crystal & space group & system & method & remark & result & measured \\
\hline
InAlSi & F-43m, no. 216 & - & PBEsol+D3(BJ) & - & ΔHf 0.28 eV per atom & - \\
CsCl-type YCu & - & - & DFT (PBEsol) & - & DOS near EF (about ±0.4 eV) 0.709 states/eV per atom; Voigt–Reuss–Hill shear modulus 38.25 GPa; polycrystalline Young's modulus (Hill) 98.59 GPa; second-order elastic constant C11 124.8 GPa; second-order elastic constant C12 54.29 GPa; second-order elastic constant C44 40.39 GPa & C11 113.4 GPa (300 K, experiment quoted from Morris et al. 2004), C12 48.4 GPa (300 K, experiment quoted from Morris et al. 2004), C44 32.3 GPa (300 K, experiment quoted from Morris et al. 2004) \\
RbO3Br & R3m & - & DFT (r2SCAN) & - & atomic volume 17.9 Å³/atom & - \\
Pd₂AuAgSn & P3m1, no. 156 & cell parameters taken from Pd₂AuInSn & DFT (PBEsol) & - & DOS near EF (about ±0.2 eV) 0.417 states/eV per atom; intraband plasma frequency ωp (isotropic average) 6.056 eV; intraband plasma energy for polarisation parallel to the basal plane 6.470 eV; Drude plasma frequency for light polarized along c 5.126 eV; ρ × λ (directional average) 11.23 10⁻¹⁶ Ω m²; ρλ figure of merit for basal-plane transport 10.10 10⁻¹⁶ Ω m² & - \\
cubic gallium phosphide & - & pressurized to 1 GPa & DFT (PBEsol) & - & computed E_gap 1.44 eV & GaP (sphalerite, F-43m) at ambient pressure: band gap 2.24 eV (298 K) \\
CdBeSSe & P3m1, no. 156 & - & DFT (PBEsol) & doubtful & static εr 10.0 & - \\
Cs₂SnBr₄Cl₂ & I4/mmm, no. 139 & - & SCAN & doubtful: it includes the strain energy of another functional's geometry & energy of mixing ΔE_mix (reference states: Cs₂SnCl₆ and Cs₂SnBr₆, both in space group Fm-3m) 3.921 meV/atom & - \\
vanadium diphosphide (VP₂) & P6/mmm, no. 191 & - & PET-OMat-S (machine-learned potential) & - & atomic volume 13.0 Å³/atom & - \\